Simulation summary

CdHg3Br8 [P-42m, tetragonal] by PBE+D3(BJ) -> calculated lowest direct bandgap 1.491 eV
Y2ScInN4 [P2/m, monoclinic] by HSE03 -> calculated lowest direct bandgap 1.626 eV
HfTiS4 [Cmmm, orthorhombic] by r²SCAN -> calculated lowest direct bandgap 0.235 eV
B5N2As3 [Imm2, orthorhombic] by GGA-PBE (remark: doubtful: the gap is so narrow that the bands may be crossed or inverted) -> calculated lowest direct bandgap 0.094 eV
Sn3N4 [P31c, trigonal] by PBE0 -> calculated lowest direct bandgap 2.010 eV; vs observed: Sn3N4 (γ, spinel, Fd-3m): band gap 1.55 eV
rhombohedral YOF by GW (G₀W₀@PBEsol) -> calculated lowest direct bandgap 7.220 eV; vs observed: band gap 7.2 eV (powder)
Al2GaP2As [P3m1, trigonal], -3% (10-10) biaxial strain by LDA -> calculated lowest direct bandgap 1.432 eV
AgLiTa2O6 [Cmmm], at 6 GPa by GLLB-SC -> calculated lowest direct bandgap 3.789 eV
Cs2S [P63/mmc, hexagonal], same cell size and shape as Cs2Se by B3LYP -> calculated lowest direct bandgap 3.435 eV
3C-SiC [F-43m, cubic] by GGA-PBE -> calculated lowest direct bandgap 4.547 eV; vs observed: smallest direct gap 6.0 eV (cubic, 300 K)
orthorhombic perovskite LaScO3 by HSEsol -> calculated lowest direct bandgap 5.841 eV; vs observed: band gap 6.0 eV (onset of optical conductivity)
CsO [Immm, orthorhombic], +2% biaxial strain in (100), no Poisson relaxation by HSE06@PBE -> calculated lowest direct bandgap 3.439 eV
rocksalt NaF, pressurized to 2 GPa by HSEsol -> calculated lowest direct bandgap 8.781 eV; vs observed: NaF (Fm-3m) at ambient pressure: band gap 11.5 eV
SnGe5N8 [Pm] by PBE0@PBE -> calculated lowest direct bandgap 3.708 eV
WCrO6 [Pm] by LDA -> calculated lowest direct bandgap 2.395 eV
Ge2PBr, sheet, -1.2% biaxial strain in its plane by GGA-PBE -> calculated lowest direct bandgap 1.315 eV